First-principles data

formula	symmetry	system	theory	cell volume per atom [Å^3/atom]	measured
ZrGeO4	Cmmm	+3% biaxial strain in the (001) plane	GAM	12.1	unstrained ZrGeO4 (I41/a): volume 10.41 Å³/atom (diffraction)
Ti2Co	I4/mcm	-	PET-OMat-S (machine-learned potential)	14.8	Ti2Co (Fd-3m): volume 12.70 Å³/atom (diffraction)
RbZnInBr6	P312, #149	-	PBEsol	34.3	-
ZrTi2MoGe2	P4mm, #99	-	AM05	16.2	-
NbAl	Pnma, #62	-	r2SCAN-L	16.7	-
Cs2Mg2CuAgSe4	C2/m	-	PBEsol	28.4	-
MoTa2W3	P2/m, #10	-	EAM (force field)	16.4	-
Ta3Cu	P4/mmm	-	PBEsol	16.2	-
AgInSe2 (silver indium selenide)	R-3m, #166	under biaxial strain of +1.5% in the (11-20) plane	PBEsol	22.0	unstrained AgInSe2 (I-42d): volume 27.00 Å³/atom (diffraction)
Y3In3ZrTe8	R-3m, #166	-	PET-OMAD-S (machine-learned potential)	32.7	-
Ca2PdAgP2	P-6m2, #187	-	MS1	20.7	-
Cu (copper)	Im-3m, #229	-	LDA	10.9	Cu (Fm-3m): volume 11.58 Å³/atom (diffraction)
La3As2P	P-3m1, #164	-	HSE06	28.9	-
wolframite-type indium vanadate	P2/c, #13	under 3 GPa pressure	WC	10.9	InVO4 (Cmcm) at ambient pressure: volume 13.53 Å³/atom (diffraction)
CaC2N2Se2	C2/c	-	PBEsol+D3(BJ)	17.3	-
MgLaCuP2	P3m1	-1.6% biaxial strain in the (11-20) plane	LDA	19.1	-